Calculated properties

[DFT-HSE06] In2VO5 in Pnma (remark: the magnetic order is undecided): maximum local moment m_max = 0.73 Bohr magnetons, net magnetization = 0.13 T
[DFT-r2SCAN] CaIrO3 in No. 62 (remark: the magnetic order is undecided): maximum local moment m_max = 0.47 Bohr magnetons, net magnetization = 0.20 T, abs(P(E_F)) = 85 %, magnetic energy difference ΔE = E_other − E_FM (lowest-energy other order) = 16 meV per magnetic atom [measured: CaIrO3 (Cmcm): saturation moment per atom 0.008 μB (polycrystal, 5 K, SQUID magnetometry)]
[r2SCAN+U] Ba8Ni7SnF32 in P1 (remark: the magnetic order is undecided): maximum local moment m_max = 1.74 Bohr magnetons, net magnetization = 0.03 T, magnetic energy difference ΔE = E_other − E_FM (lowest-energy other order) = -23 meV per magnetic atom
[DFT-r2SCAN] GdCu5In in No. 62 (remark: the magnetic order is undecided): maximum local moment m_max = 7.07 Bohr magnetons, net magnetization = 0.80 T, abs(P(E_F)) = 5 %, magnetic energy difference ΔE = E_other − E_FM (lowest-energy other order) = -1 meV per magnetic atom
[DFT-r2SCAN] LiLa3Ge3 in No. 12: maximum local moment m_max = 0.18 Bohr magnetons, net magnetization = 0.00 T, abs(P(E_F)) = 0.00 %, magnetic energy difference ΔE = E_other − E_FM (lowest-energy other order) = -10 meV per magnetic atom
[DFT-r2SCAN] CsCl-type ThBi (remark: the magnetic order is undecided): maximum local moment m_max = 0.40 Bohr magnetons, net magnetization = 0.15 T, abs(P(E_F)) = 3 %, magnetic energy difference ΔE = E_other − E_FM (lowest-energy other order) = 2 meV per magnetic atom
[r2SCAN+U] Mg24Zn4Ni3SnO32 in No. 139 (remark: the magnetic order is undecided): maximum local moment m_max = 1.64 Bohr magnetons, net magnetization = 0.00 T, abs(P(E_F)) = 64 %, magnetic energy difference ΔE = E_other − E_FM (lowest-energy other order) = -10 meV per magnetic atom
[r2SCAN+rVV10] Y4TeS2 in R-3m (remark: the magnetic order is undecided): maximum local moment m_max = 0.04 Bohr magnetons, net magnetization = 0.01 T, abs(P(E_F)) = 50 %, magnetic energy difference ΔE = E_other − E_FM (lowest-energy other order) = 3 meV per magnetic atom
[DFT-r2SCAN] NiIr2F9 in No. 150 (remark: the magnetic order is undecided): maximum local moment m_max = 1.72 Bohr magnetons, net magnetization = 0.23 T, abs(P(E_F)) = 100 %, magnetic energy difference ΔE = E_other − E_FM (lowest-energy other order) = 2 meV per magnetic atom
[DFT-r2SCAN] Ce2AuO2 in I4/mmm (remark: the magnetic order is undecided): maximum local moment m_max = 0.88 Bohr magnetons, net magnetization = 0.24 T, abs(P(E_F)) = 48 %, magnetic energy difference ΔE = E_other − E_FM (lowest-energy other order) = 1 meV per magnetic atom
[r2SCAN+rVV10] EuO(NO3) in Aem2 (remark: the magnetic order is undecided): maximum local moment m_max = 5.96 Bohr magnetons, net magnetization = 0.94 T, magnetic energy difference ΔE = E_other − E_FM (lowest-energy other order) = 0.0 meV per magnetic atom
[r2SCAN+rVV10] Ag16Sn7TaTe16Se8 in No. 6 (remark: the magnetic order is undecided): maximum local moment m_max = 0.21 Bohr magnetons, net magnetization = 0.00 T, abs(P(E_F)) = 0.00 %, magnetic energy difference ΔE = E_other − E_FM (lowest-energy other order) = -3 meV per magnetic atom
[DFT-r2SCAN] EuCd in Pm-3m: maximum local moment m_max = 6.97 Bohr magnetons, net magnetization = 0.00 T, abs(P(E_F)) = 0.00 %, magnetic energy difference ΔE = E_other − E_FM (lowest-energy other order) = -56 meV per magnetic atom
[r2SCAN+rVV10] Tl4Nb4O13 in No. 160: maximum local moment m_max = 0.56 Bohr magnetons, net magnetization = 0.08 T, abs(P(E_F)) = 14 %
[DFT-r2SCAN] La in Im-3m: maximum local moment m_max = 0.34 Bohr magnetons, net magnetization = 0.17 T, abs(P(E_F)) = 37 %, magnetic energy difference ΔE = E_other − E_FM (lowest-energy other order) = 19.4 meV per magnetic atom
[DFT-r2SCAN] La6Co13Bi in I4/mcm: maximum local moment m_max = 1.89 Bohr magnetons, net magnetization = 0.62 T, abs(P(E_F)) = 38 %, magnetic energy difference ΔE = E_other − E_FM (lowest-energy other order) = 12 meV per magnetic atom